Calculated properties

When Ge0.8Si0.2 (alloy, Fd-3m) is measured, the band gap is 0.86 eV (single crystal). According to DFT-HSE06, ordered Ge₀.₈Si₀.₂ in Imm2 has a calculated largest energy gap near the Fermi level of 1.039 eV and a calculated gap between the highest occupied and lowest unoccupied levels of 1.039 eV.
At the DFT-PBE level, H3 O3 Y1 in P6₃ shows a calculated largest energy gap near the Fermi level of 4.224 eV and a calculated gap between the highest occupied and lowest unoccupied levels of 4.224 eV.
At the PBE0 level, Cd1 Mg3 Se1 Te3 in Pmm2 shows a calculated largest energy gap near the Fermi level of 3.352 eV and a calculated gap between the highest occupied and lowest unoccupied levels of 3.352 eV.
According to BLYP, neutral interstitial As in Al1 As3 Ga5 P3 in Pm (24-atom cell) has a calculated largest energy gap near the Fermi level of 0.274 eV and a calculated gap between the highest occupied and lowest unoccupied levels of 0.000 eV.
At the DFT-r2SCAN level, Sn substituting for In in In2Al3As5 in Cm (1 in 6) shows a calculated largest energy gap near the Fermi level of 1.028 eV and a calculated gap between the highest occupied and lowest unoccupied levels of 0.000 eV.
At the DFT-PBEsol level, neutral interstitial O in Li2 O5 Si2 in Ccc2 (36-atom cell) shows a calculated largest energy gap near the Fermi level of 3.670 eV and a calculated gap between the highest occupied and lowest unoccupied levels of 3.670 eV.
At the PBE0 level, C3 O8 Sn1 in C2 shows a calculated largest energy gap near the Fermi level of 5.566 eV and a calculated gap between the highest occupied and lowest unoccupied levels of 5.566 eV.
At the PBE0@PBE level, neutral antisite B on the Ga sublattice in B1 Ga1 P2 in P3m1 (36-atom cell) shows a calculated largest energy gap near the Fermi level of 1.881 eV and a calculated gap between the highest occupied and lowest unoccupied levels of 1.881 eV.
According to DFT (LDA), Te replacing Sb (next to 4 Al) in Al3 As1 Ga1 P1 Sb2 in Pm (1 in 8) has a calculated largest energy gap near the Fermi level of 0.721 eV and a calculated gap between the highest occupied and lowest unoccupied levels of 0.000 eV.
According to PBE0, neutral antisite Ge on the Si sublattice (site 2 of 4) in Ge1 Hf1 N8 Si4 in Pm (42-atom cell) has a calculated largest energy gap near the Fermi level of 4.917 eV and a calculated gap between the highest occupied and lowest unoccupied levels of 4.917 eV.
In the lab, O3 W1 (P21/c) shows a band gap of 2.8 eV (n-type). At the RPBE level, a neutral vacant W site in O3 W1 in P4/nmm (32-atom cell) (remark: doubtful) shows a calculated largest energy gap near the Fermi level of 1.689 eV.
Experimentally, undoped SiC (6H, P63mc) has a band gap of 2.86 eV (300 K). According to PW91, B replacing C (site 1 of 3) in moissanite-6H (SiC) (1 in 24) has a calculated largest energy gap near the Fermi level of 1.379 eV and a calculated gap between the highest occupied and lowest unoccupied levels of 0.000 eV.
At the SCAN level, neutral interstitial Sc in Al2 Ga1 N4 Sc1 in Cm (32-atom cell) shows a calculated largest energy gap near the Fermi level of 1.236 eV and a calculated gap between the highest occupied and lowest unoccupied levels of 0.000 eV.
Experiment gives Li3VO4 (Pmn21) an optical gap of 3.87 eV (single crystal, UV-visible transmission edge). According to DFT-PBE, Li3VO4 in Pmn21 has a calculated largest energy gap near the Fermi level of 3.920 eV and a calculated gap between the highest occupied and lowest unoccupied levels of 3.920 eV.
As measured, undoped Se (P3121) has a band gap of 1.8 eV (0 K). At the DFT-r2SCAN level, S substituting for Se in trigonal Se in P3221 (1 in 27) shows a calculated largest energy gap near the Fermi level of 0.654 eV and a calculated gap between the highest occupied and lowest unoccupied levels of 0.654 eV.
According to PBE+D3, S replacing N (site 3 of 8) in Ge1 N8 Si4 Sn1 in Pm (1 in 16) has a calculated largest energy gap near the Fermi level of 1.820 eV and a calculated gap between the highest occupied and lowest unoccupied levels of 0.000 eV.